Computed values

Within PET-OMat-S (machine-learned potential), ordered Ba0.8Ca0.2Te (I4/mmm, No. 139) is found to have a cell volume per atom of 42.5 Å³ per atom. Au2 Nb1 W1 (Pmmm, No. 47) was studied in PBEsol, where its compression modulus equals 231 GPa. Within r2SCAN, Ta9Sn2Pb (C2/m) (-2.4% biaxial strain in the (100) plane) is found to have a density of states within about 0.4 eV of the Fermi energy of 0.719 states/eV per atom, an energy difference ΔE with respect to the unstrained lattice of 13.45 meV atom⁻¹ and a ⟨σ_∥⟩ (tension positive) of -4.282 GPa. Within HSE06, C1 Mg1 N2 (P63/mmc, No. 194) (uniaxially strained by -1.2% along [1-100]) is found to have a mean transverse normal strain of 0.227 %. Ag1 Mg1 Y2 (P4/mmm, No. 123) was studied in HSE06, where its compression modulus equals 50 GPa. Within r2SCAN, Cu1 La1 Sc2 (P4mm, No. 99) (remark: without LO-TO splitting) is found to have a highest-frequency Γ mode without LO–TO splitting of 197 cm⁻¹. Within TM, LiZn2InO4 (I-42m) is found to have a theoretical smallest valence-to-conduction band gap at the same k-point of 1.021 eV. Ti6CoCuRh4 (I4/mmm) was studied in HSE06 (remark: doubtful), where its net magnetic moment μ equals 0.23 μB/atom. Within r2SCAN, Co1 Si1 V1 (F-43m, No. 216) (ε_biax = +2.4% in the (001) plane, all other strains zero) is found to have an energy difference ΔE with respect to the unstrained lattice of 21.41 meV atom⁻¹ and a ⟨σ_∥⟩ (tension positive) of 10.49 GPa. Co3 Si2 (R-3m, No. 166) was studied in MACE-MPA-0 (machine-learned potential), where its cell volume per atom equals 12.0 Å³ per atom. As3 Bi4 Hf4 Sb1 (I4mm, No. 107) was studied in optB88-vdW (remark: doubtful), where its density of states within about 0.4 eV of the Fermi energy equals 0.266 states/eV per atom. Within SevenNet-l3i5 (machine-learned potential), TiSiO4 (F-43m) is found to have a compression modulus of 105 GPa. ilmenite-type ZnGeO3 (R-3) was studied in LDA, where its cell volume per atom equals 9.6 Å³ per atom. BaRh2Sn (R-3m) was studied in MACE-MPA-0 (machine-learned potential), where its frequency of the lowest Γ-point optical mode (negative values denote imaginary frequencies) equals 38.22 cm⁻¹. Cu3 Sc1 (P63/mmc, No. 194) was studied in r2SCAN+rVV10, where its density of states within about 0.2 eV of the Fermi energy equals 0.518 states/eV per atom. In2 Mn1 (P4/mmm, No. 123) was studied in PBEsol+DMFT, where its largest paramagnetic-state d-shell local moment at long times equals 3.112 μ_B and its max. d-shell μ_inst equals 3.356 μ_B. Au1 Y1 Zr2 (P4mm, No. 99) was studied in PBEsol, where its frequency of the lowest Γ-point optical mode (negative values denote imaginary frequencies) equals 83.52 cm⁻¹, its basal-plane resistivity due to electron-phonon scattering at 300 K equals 88.84 μΩ-cm, its phonon-limited electrical resistivity ρ_c at 300 K equals 125.9 μΩ-cm, its electron-phonon mass enhancement parameter λ equals 1.388 and its electron mean free path at 300 K equals 1.972 nm. Cu2 Ge1 Hg1 S2 Te2 (C2, No. 5) (under biaxial strain of -2% in the (010) plane) was studied in LDA, where its energy difference ΔE with respect to the unstrained lattice equals 4.435 meV atom⁻¹ and its ⟨σ_∥⟩ (tension positive) equals -1.552 GPa. Within PET-OMAD-S (machine-learned potential), B1 Mg3 N3 (P4/mmm, No. 123) is found to have a Hill-averaged shear modulus G_H of 61.13 GPa, an E_Hill of 156.9 GPa, a c11 of 261.4 GPa, a c12 of 32.75 GPa, a c13 of 59.04 GPa and a c33 of 265.2 GPa. Ga2 In1 La1 Pt1 (F222, No. 22) was studied in MACE-MPA-0 (machine-learned potential), where its cell volume per atom equals 21.1 Å³ per atom. Within PET-OMat-S (machine-learned potential), Cu2 Nb1 (Immm, No. 71) (remark: doubtful: it relaxed to a cell whose proportions differ from the given one's by over 8%) is found to have a formation enthalpy of 0.12 eV per atom. Within PET-OMat-S (machine-learned potential), Ag2 S2 Se2 Si1 Zn1 (Fmm2, No. 42) is found to have a Hill-averaged shear modulus G_H of 21.23 GPa, an E_Hill of 56.53 GPa, a Poisson's ratio (Hill) of 0.331, a speed of sound (longitudinal, polycrystalline) of 4.193 km/s, a polycrystalline shear wave velocity of 2.107 km/s and an elastic-constant Debye temperature T_D of 247.2 K. Bi2 Ca1 Mg2 (P-3m1, No. 164) (at p = 0.5 GPa) was studied in WC, where its cell volume per atom equals 29.2 Å³ per atom. In experiments on Bi2 Ca1 Mg2 (P-3m1) at ambient pressure, the volume is 29.76 Å³/atom (diffraction). Within r2SCAN, Mg1 Mo1 O6 Te1 (P312, No. 149) is found to have a theoretical smallest valence-to-conduction band gap at the same k-point of 1.343 eV.